Simulation summary

HSEsol gives MgSnCd₂O₄ in Imm2, no. 44 a calculated smallest direct gap of 1.980 eV.
LDA gives SnNbHf₂S₈ in P2/m, no. 10 (uniaxially strained by +1% along [001]) a calculated band gap of 0.00 eV.
HISS+SOC predicts that Pd₃PtZr₂Si₄ in P4̄m2, no. 115 has a calculated band gap of 0.00 eV.
PBEsol gives a sheet of InCl3 (on the lattice of InBr3) a calculated band gap of 3.56 eV.
LCBOP (force field) predicts that M-carbon (C) in C2/m, no. 12 has a volume of 6.0 Å³/atom. In the lab, C (Fd-3m) shows a volume of 5.67 Å³/atom (diffraction).
PET-OMAD-S+D3(BJ) (machine-learned potential) predicts that Ga₂Sr₃As₄ in C2/c, no. 15 ((100) biaxial strain, ε∥ = +1.6%, ε⊥ = 0) has an energy relative to the unstrained cell of 4.626 meV/atom and a mean in-plane stress, positive in tension of 1.775 GPa.
LDA gives Co₃SrB in Imma, no. 74 (remark: doubtful: it includes the strain energy of another functional's geometry) an energy of formation of 0.04 eV/atom.
LDA gives an isolated sheet of GaIn₃Te₄ an ionization energy of 5.61 eV.
HSE06 gives BiSeO in I4/mmm a calculated band gap of 1.09 eV.
r2SCAN predicts that Sc3RuCoAl3Ga in Pm (Pm order with 33% unlike pairs) (remark: doubtful) has an energy relative to the P-6 order of 53.52 meV/atom.
PBEsol predicts that MnCuPO₅ in P1̄, no. 2 has an energy of formation of -1.70 eV/atom.
PBEsol+D3(BJ) predicts that Ag4Ga4Se7Te in P3m1 (remark: doubtful: it includes the strain energy of another functional's geometry) has an energy of formation of 0.03 eV/atom.
r2SCAN predicts that TiHf₂N in Cmmm, no. 65 has a density of 10.61 g/cm³, a mean distance to the nearest neighbour of 2.177 Å, a lattice constant a of 4.568 Å, a lattice constant b of 9.172 Å, a lattice constant c of 3.129 Å and a mean distance from the Ti site to its 2 nearest neighbours of 2.284 Å.
RPA@r²SCAN gives LaFI₂ in R3m, no. 160 an energy of formation of -2.74 eV/atom.
r2SCAN gives SnAl₂S in I4̄2d, no. 122 an elastic Debye temperature of 334.9 K.
r2SCAN predicts that Hf2WNi4Ge4 in Immm has an energy of formation of -0.38 eV/atom.